{"compound": "monoclinic BaBiO3", "space_group": "C2/m", "method": "GGA-PBEsol", "ΔE_f [eV/atom]": -1.91}
{"compound": "P2TeO8", "space_group": "Pnnm", "system": "started as P21/c", "method": "r²SCAN", "remark": "doubtful: it includes the strain energy of another functional's geometry", "energy relative to the Pnnm phase [meV atom⁻¹]": -0.08}
{"compound": "AlIn2N4Y", "space_group": "C2", "method": "PET-OMat-S+D3(BJ) (machine-learned potential)", "average volume per atom [Å³ per atom]": 14.7}
{"compound": "Pb2S6ScTa", "space_group": "Fm-3m", "method": "PET-OMat-S (machine-learned potential)", "ΔE_f [eV/atom]": -0.79}
{"compound": "AlCl3", "system": "2D form, biaxial strain ε_∥ = +1%", "method": "r²SCAN", "wavenumber of the lowest-lying optical phonon at the Brillouin zone centre (negative if imaginary) [1/cm]": 112.0}
{"compound": "MoO6Pb2Ti", "space_group": "P4/mmm", "method": "CHGNet 0.3.0 (machine-learned potential)", "wavenumber of the lowest-lying optical phonon at the Brillouin zone centre (negative if imaginary) [1/cm]": -127.1}
{"compound": "ordered Mg0.5Cd0.5Te", "space_group": "I-42d", "method": "GGA-PBEsol", "isotropic shear modulus μ (Hill approximation) [GPa]": 12.55, "isotropic Young's modulus in the Voigt–Reuss–Hill (VRH) scheme [GPa]": 33.99, "single-crystal elastic constant C11 [GPa]": 48.60, "single-crystal elastic constant C12 [GPa]": 33.80, "single-crystal elastic constant C13 [GPa]": 33.65}
{"compound": "Bi2O2Se", "space_group": "I4/mmm", "system": "+1.2% equibiaxial strain in (110)", "method": "vdW-DF-cx", "theoretical minimum direct band gap [eV]": 1.351}
{"compound": "ordered Na0.5Li0.5TiO2", "space_group": "C2/m", "system": "+2% equibiaxial strain in (001)", "method": "MACE-MPA-0 (machine-learned potential)", "average volume per atom [Å³ per atom]": 10.6}
{"compound": "BaLa3SSb3", "space_group": "P-6m2", "system": "pressure: 6 GPa", "method": "HSE", "theoretical minimum direct band gap [eV]": 1.476}
{"compound": "Al4As7Ga3", "space_group": "R3m", "system": "ordered R3m structure with 29% unlike-atom pairs", "method": "GGA-PBE", "harmonic mean of the directional hole effective masses [m_e]": 0.147}
{"compound": "L12 ScPt3", "space_group": "Pm-3m", "method": "r²SCAN", "Poisson's ratio ν_H in the Hill approximation": 0.301, "longitudinal sound speed in the polycrystalline material [km/s]": 4.621, "polycrystalline transverse sound velocity [km/s]": 2.465, "θ_D from the mean sound velocity [K]": 326.7}
{"compound": "LiMoP2O8", "space_group": "P21/c", "system": "-1.5% uniaxial strain along [100]", "method": "CHGNet 0.3.0 (machine-learned potential)", "strain energy [meV atom⁻¹]": 0.669, "σ (uniaxial, tension positive) [GPa]": -1.056}
{"compound": "WSi2", "space_group": "P4/mmm", "system": "on the lattice of FeSi2", "method": "PET-OMat-S (machine-learned potential)", "wavenumber of the lowest-lying optical phonon at the Brillouin zone centre (negative if imaginary) [1/cm]": 238.5}
{"compound": "GeHfO8Ti2", "space_group": "P2", "method": "GGA-PBEsol", "avg. NN distance at the Ge site (6 neighbors) [Å]": 1.913}
{"compound": "Br4Cl2Rb2Sn", "space_group": "I4/mmm", "method": "GGA-PBEsol", "cell length a [Å]": 7.444, "c-axis length [Å]": 10.36, "ρ_calc [g/cm^3]": 3.936, "average nearest-neighbor distance [Å]": 2.800}
{"compound": "GaIn2O6Sc", "space_group": "R3", "system": "uniaxial strain ∥ [11-20]: -0.8%", "method": "DFT-LDA", "average strain perpendicular to the loading direction [%]": 0.296}
{"compound": "SiGe", "space_group": "R-3m", "system": "+3% uniaxial strain along [11-20]", "method": "GFN1-xTB (tight binding)", "remark": "without LO-TO splitting", "highest phonon wavenumber at q = 0 (without LO–TO splitting) [1/cm]": 423, "observed": "Si0.5Ge0.5 (diamond-type random alloy, Fd-3m): highest zone-centre phonon 490 cm⁻¹ (film, 300 K, Raman scattering)"}
{"compound": "Ti2Ta2NbCo5", "space_group": "P4/mmm", "system": "+1.5% biaxial strain in the (110) plane", "method": "GGA-PBEsol", "remark": "doubtful", "distance from cobalt to the furthest atom in its first coordination sphere [Å]": 3.085}
{"compound": "NiSb", "space_group": "F-43m", "method": "GGA-PBEsol", "DOS near E_F (about ±0.2 eV) [states/eV per atom]": 0.842, "Fermi-surface average of v_F [10⁵ m/s]": 6.730, "energy relative to the P63/mmc phase [meV atom⁻¹]": 594.8}
{"compound": "Zn2Hg2S3Se", "space_group": "Pmm2", "method": "PBE+D3(BJ)", "theoretical minimum direct band gap [eV]": 0.281}
{"compound": "CuO4Sn2Zn", "space_group": "I4mm", "method": "PBE+D3", "DOS near E_F (about ±0.2 eV) [states/eV per atom]": 0.211}
{"compound": "C2ScTa", "space_group": "P6_3/mmc", "method": "PW91", "theoretical electronic band gap [eV]": 0.00}
{"compound": "In3Pb2", "space_group": "C2/m", "method": "MACE-MPA-0 (machine-learned potential)", "remark": "doubtful", "wavenumber of the lowest-lying optical phonon at the Brillouin zone centre (negative if imaginary) [1/cm]": 21.54}
{"compound": "CPbSiSn", "space_group": "Cm", "system": "pressure: 1 GPa", "method": "r²SCAN", "DOS near E_F (about ±0.4 eV) [states/eV per atom]": 0.308}
{"compound": "Ti2NiSi3", "space_group": "C222", "method": "GGA-PBE", "ΔE_f [eV/atom]": -0.42}
{"compound": "1T-Se2Sn", "space_group": "P-3m1", "system": "uniaxial strain ∥ [1-100]: +3%", "method": "PBE+D3(BJ)", "cell length a [Å]": 3.923, "c-axis length [Å]": 5.912, "ρ_calc [g/cm^3]": 5.932, "average nearest-neighbor distance [Å]": 2.732, "shortest Sn–neighbor distance in the first coordination shell [Å]": 2.732, "distance from tin to the furthest atom in its first coordination sphere [Å]": 2.771, "observed": "unstrained Se2Sn (P-3m1): a = 3.81, c = 6.14 Å (single crystal); unstrained Se2Sn (trigonal, P-3m1): density 6.01 g/cm³"}
{"compound": "SiC", "space_group": "R-3m", "method": "GGA-PBE", "cell length a [Å]": 3.097, "c-axis length [Å]": 16.03, "ρ_calc [g/cm^3]": 3.001, "average nearest-neighbor distance [Å]": 1.761, "observed": "SiC (mixed 4H and 6H, P63mc): density 3.21 g/cm³ (ceramic, sintered with 1.5 wt% C added, about 0.6 wt% O in powder)"}
{"compound": "Co5Re3", "space_group": "Pmm2", "method": "DFT-LDA", "ΔE_f [eV/atom]": 0.05}
{"compound": "VMoN2", "space_group": "P-3m1", "system": "+3% biaxial strain in the (0001) plane, other dimensions held", "method": "GGA-PBEsol", "DOS near E_F (about ±0.2 eV) [states/eV per atom]": 0.505, "Fermi-surface average of v_F [10⁵ m/s]": 4.570, "strain energy [meV atom⁻¹]": 39.27, "half-trace of the in-plane stress tensor (compression negative) [GPa]": 21.44}
{"compound": "BaSrTi2O6", "space_group": "P4/mmm", "method": "SevenNet-0 (machine-learned potential)", "ΔE_f [eV/atom]": -3.15}
{"compound": "AlCr4CuS8", "space_group": "F-43m", "method": "GGA-PBE", "largest atomic spin magnetic moment [μB]": 2.953, "observed": "ordered moment 2.2 μB (for Cr, 2 K, powder neutron diffraction)"}